Computed values

Task: estimate the BLYP result for a (0001) film of AlGaO3 (about 9 Å thick, with Sc for the outermost Ga).
Answer: ionization potential 3.6 eV

Task: estimate the DFT (PBEsol) result for a (11-20)-oriented α-GeTe surface (8.3 Å film).
Answer: specific surface energy 0.3 J m⁻²

Task: estimate the DFT (PBEsol) result for As substituting for Si in FeSi-type RuSi [P213] (1 in 16).
Answer: substitutional energy 1.4 eV

Q: What does PET-OMat-S (machine-learned potential) give for P substituting for Te (PTe) (site 4 of 5) in As3SbSeTe5 [P1, triclinic] (1 in 15)?
A: The substitutional energy is 0.8 eV.

Q: What does r2SCAN meta-GGA give for the (010) surface of NaLi2Sc3N3Cl3 [Cm] (10.0 Å film)?
A: The conduction band minimum below the vacuum level is 1.9 eV.

Q: What does PBE+D3(BJ) give for α-quartz SiO2 [P3221]?
A: The computed Eg^dir is 6.223 eV.
As measured, SiO2 (P42/mnm) has an optical gap of 8.75 eV (single crystal, 290 K, optical absorption threshold).

Task: estimate the WC result for a (11-20)-oriented AgInTe2 surface [R3m, rhombohedral] (4.7 Å film).
Answer: specific surface energy 0.2 J m⁻²

Task: estimate the PBE+D3(BJ) result for Ge substituting for Bi (GeBi) in BiIn2Sb [P4mm, tetragonal] (1 in 8).
Answer: unit cell dimension a 4.868 Å, c 4.737 Å, average distance from the impurity site to the 4 nearest atoms 2.939 Å and relative change in volume per atom -1.749 %

Q: What does Buckingham (force field) give for TiO2 [P3121]?
A: The V/N is 21 Å^3/atom.
In the lab, TiO2 (P42/mnm) shows a volume of 10.39 Å³/atom (diffraction).

Q: What does HSEsol give for a neutral In-on-Sc antisite defect (InSc) (site 3 of 3) in InN6Sc5 [P2/m, monoclinic] (24-atom cell)?
A: The computed widest DOS gap near the Fermi level EF is 1.956 eV and the computed HOMO-LUMO energy gap ΔEHL is 1.956 eV.

Q: What does MACE-MPA-0 (machine-learned potential) give for a (001)-oriented thenardite-type Ag2O4S surface (9.2 Å film)?
A: The specific surface energy is 0.3 J m⁻².

Task: estimate the DFT (PBE) result for Ba4Bi3SbZn2 [Cm, monoclinic].
Answer: ρ_calc 6.194 g/cm³, mean nearest-neighbour (NN) spacing 3.080 Å, unit cell dimension a 16.22 Å, cell length b 7.172 Å, c 7.371 Å and ∠(a, c) of the conventional cell 116.7 deg

Q: What does HSE06 hybrid DFT give for a (001)-oriented rocksalt NSc surface [Fm-3m, cubic] (18.0 Å film)?
A: The conduction band minimum below the vacuum level is 3.1 eV.

Q: What does DFT-LDA give for a (11-20)-oriented AlCu2O4Sc surface [P-3m1, trigonal] (4.5 Å film)?
A: The mean nearest-neighbour (NN) spacing is 1.822 Å, the extent of the slab's atomic coordinates along the surface normal is 3.042 Å and the shortest interatomic distance d_min is 1.765 Å.

Task: estimate the DFT (PBEsol) result for a (11-20)-oriented K4NiPt surface [R-3m, rhombohedral] (8.0 Å film).
Answer: specific surface energy 0.2 J m⁻²

Q: What does HSE06@PBE give for a sheet of PtS4Sn [P2/m, monoclinic] (1 layer)?
A: The ionization potential is 6.7 eV.

Task: estimate the r2SCAN meta-GGA result for rhombohedral K2O3Sn2.
Answer: ΔHf -1.6 eV per atom

Task: estimate the DFT (PBEsol) result for a (001)-oriented GeNiPdSi surface [P21/m, monoclinic] (6.0 Å film).
Answer: vacuum work function 4.5 eV

Task: estimate the DFT (PBE) result for a (100)-oriented Ga3LaPd surface [I-4m2, tetragonal] (6.3 Å film).
Answer: vacuum work function 3.4 eV

Q: What does DFT (PBEsol) give for P substituting for Ge in Si4C3Ge [Amm2] (1 in 4)?
A: The substitutional energy is -1.5 eV.

Task: estimate the r2SCAN meta-GGA result for Al2As5B2In4Sb3 [Amm2, orthorhombic].
Answer: ΔHf -0.1 eV per atom

Q: What does MACE-MPA-0 (machine-learned potential) give for PdPtSi2 [P21/m, monoclinic]?
A: The V/N is 15 Å^3/atom.

Q: What does r2SCAN meta-GGA give for a neutral Cu-site vacancy (VCu) in Cu4MgSn [F-43m, cubic] (24-atom cell)?
A: The electronic DOS in a window of about ±0.4 eV centered on the Fermi energy is 0.276 states/eV per atom.

Task: estimate the rev-vdW-DF2 result for a neutral C-site vacancy (VC) (site 1 of 5) in C5HfTa3W [Cm, monoclinic] (30-atom cell, from the pure elements) (remark: doubtful: it includes the strain energy of another functional's geometry).
Answer: defect formation enthalpy ΔHf 1.1 eV